First-principles data

With MS2, we obtain for YBCO (Ba2YCu3O7) a Cu spin moment of 0.51 μ_B.
Experiment gives K2Mn(SO4)2(H2O)2 (phase not stated) a formation enthalpy of -743.7 kcal/mol (298 K). With optB86b-vdW, we obtain for K₂Mn(SO₄)₂·2H₂O in P1̄ a formation energy per atom of -1.55 eV atom⁻¹.
When Ni3MgC (Pm-3m) is measured, a = 3.811 Å (cubic antiperovskite). With PBE0, we obtain for cubic antiperovskite Ni₃MgC a lattice constant a of 3.774 Å.
When LiNO3 (R-3c) is measured, a = 4.692, c = 15.215 Å (single crystal, single-crystal X-ray diffraction). Calculations on LiNO₃ in R3̄c with LAK yield a lattice constant a of 4.673 Å and a lattice parameter c of 14.933 Å.
Measurements on YCrO4 (I41/amd) find a = 7.112, c = 6.251 Å (diffraction). Calculations on YCrO4 in I41/amd with vdW-DF3-opt2 yield a lattice constant a of 7.110 Å and a lattice parameter c of 6.245 Å.
Calculations on CuCrO2 in R-3m with PBE+U (remark: the highest of several in any direction) yield a LO(Γ) frequency of 710 cm^-1.
Experiment gives Rh3Nb (Pm-3m) a volume of 14.34 Å³/atom (diffraction). Calculations on Rh₃Nb in Pm3̄m with OFR2 yield an atomic volume of 14.3 Å³ per atom.
With r²SCAN+D3, we obtain for perovskite InLaO₃ a formation energy per atom of -2.84 eV atom⁻¹.